First-principles data

Crystal  Symmetry  System  Functional  Remark  Result  lab value
CuHgBeGaTe4(100) slab  I-4, tetragonal  -  r2SCAN+rVV10  -  surface formation energy 0.63 J/m^2  -
Ni2Rh3Pt10Ag3  P-3m1  -  r²SCAN  -  mean atomic volume 14.9 Å³ per atom  -
La4Au3Ge  Pmm2  (001) surface  RPBE  -  RPBE adsorption energy of N -0.78 eV  -
Hf9Hg5C8  P-3m1  -  r²SCAN  -  elongation of the Wulff polyhedron 1; flatness of the Wulff construction 6.66; surface area fraction of the dominant form on the equilibrium crystal shape 78 %; average surface energy γ_avg of the Wulff particle 0.70 J/m^2; ΔEf (5 nm particle) -0.652 eV/atom; equilibrium morphology sphericity 0.53  -
RbNa2Sc2InO6  P6_3/mmc, hexagonal  -  HSE06  -  heat of formation -2.47 eV/atom  -
NaLaCuH5  Ama2, orthorhombic  -  HSE06  -  computed VBM–CBM gap 1.52 eV  -
tetragonal BiOCl  P4/nmm  F on O's site  a hydrogen-like model (on r2SCAN+rVV10's band mass)  a hydrogen-like estimate  HSE06 dopant donor ionization energy EC − ED 0.00 eV; HSE06 energy separation between the deepest defect level and the nearest band edge 0.00 eV  -
Ta2FeAl3  P6_3/mmc, hexagonal  -  r²SCAN  -  bulk elastic modulus 172 GPa  -
L11 CoPt  -  -  r²SCAN  -  maximum local moment m_max 2.09 Bohr magnetons; saturation magnetisation μ_0M_s 0.97 T; absolute value of the spin polarization at EF 62 %; min(E_non-FM) − EFM 112.1 meV per magnetic atom  CoPt (L1_0, P4/mmm): saturation magnetisation = 1.01 T; CoPt (P4/mmm): ordered moment = 1.7 μB (for Co, on a powder)
MgPt2Al(331) slab  Fm-3m, cubic  -  r²SCAN  -  workfunction 4.27 eV  -
Cs2NaLi4SbTe2  P4/nmm, tetragonal  -  HSE06+D3  -  computed VBM–CBM gap 1.79 eV  -
PrRhTe(110) slab  F-43m, cubic  -  r²SCAN  4f levels left out  ionization energy 3.33 eV  -
BaGeAs2O6(110) slab  Pa-3, cubic  -  r²SCAN  perhaps lowered by a distortion  surface formation energy 0.47 J/m^2  -
Ni2PtN(021) slab  Cmcm, orthorhombic  no spin  PBEsol  -  workfunction 5.06 eV  -
NbPSe  Immm  -  r2SCAN+rVV10  -  heat of formation -0.86 eV/atom  -
RbY3In2Se6  P-1  -  r2SCAN+rVV10  -  mass density 5.01 g cm⁻³; atomisation energy per atom 4.63 eV/atom  -
CuZn14Ga3Al6TaV7N32  P1, triclinic  -  HSE06  -  computed VBM–CBM gap 2.21 eV  -
MoGa6Al7Sb6As7Cl  R3, rhombohedral  -  r2SCAN+rVV10  -  heat of formation -0.22 eV/atom  -
Ti3TaOs5Ge(11-1) slab  P2_1/m, monoclinic  -  r²SCAN  -  surface formation energy 2.87 J/m^2  -
Ba2Nd2Cd2H  I-4  -  r2SCAN+rVV10  4f moments left out; the magnetic order is undecided  maximum local moment m_max 0.06 Bohr magnetons; saturation magnetisation μ_0M_s 0.06 T; absolute value of the spin polarization at EF 21 %  -
RhIrP  Pnma, orthorhombic  -  r²SCAN  -  mass density 13.30 g cm⁻³; energy above the lowest-energy combination of other phases 172 meV per atom; atomisation energy per atom 5.81 eV/atom; D(EF) 0.71 per eV per atom  -
A15 Mo3Os  Pm-3n  (210) surface  r²SCAN  -  surface formation energy 3.14 J/m^2  -
Mo16N21  P-62m, hexagonal  -  r²SCAN  -  mass density 8.10 g cm⁻³; atomisation energy per atom 5.67 eV/atom; D(EF) 0.17 per eV per atom  -
Hf2Bi2N  R-3m, rhombohedral  -  vdW-DF-cx  -  computed VBM–CBM gap 0.00 eV  -